Simulation summary

compound, space group, case, experiment, functional, result
fcc Ir, -, -, volume 14.15 Å³/atom (diffraction), hybrid DFT (HSE06), V/N 14 Å³ per atom
EuKGeS4, "P21, No. 4", -, -, B3LYP, E_form -1.2 eV atom⁻¹
Cu3SbSe3, "Pnma, No. 62", -, volume 20.70 Å³/atom (diffraction), optB88-vdW, V/N 21 Å³ per atom
α-Sn, "Fd-3m, No. 227", -, "C11 69 GPa (gray tin, 300 K), C12 29.3 GPa (gray tin); Sn (I41/amd): Young's modulus 55 GPa (polycrystal, rolled); Sn (beta (white tin), I41/amd): Poisson's ratio 0.33; Sn (body-centred tetragonal, I41/amd): shear modulus 19 GPa", vdW-DF3-opt2, shear modulus of a randomly oriented polycrystal 20.3 GPa; orientation-averaged Young's modulus 51.7 GPa; ν_iso 0.274; second-order elastic constant C11 57.0 GPa; second-order elastic constant C12 28.7 GPa; second-order elastic constant C13 28.7 GPa
Na2Te, "Fm-3m, No. 225", after r2SCAN+rVV10 structural relaxation, cohesive energy 2.52 eV per atom (heats of formation), AFQMC, cohesive energy E_coh 2.67 eV atom⁻¹
FeGe2, "I4/mcm, No. 140", -, "a = 5.911, c = 5.001 Å (C16 type)", optB88-vdW, unit cell dimension a 5.912 Å; lattice parameter c 4.955 Å
β-AgI, P63mc, on the r2SCAN+rVV10 structure, band gap 2.8 eV, B3LYP, calculated band-gap energy 2.8 eV
Heusler AlHfPd2, -, -, -, revPBE, E_form -0.8 eV atom⁻¹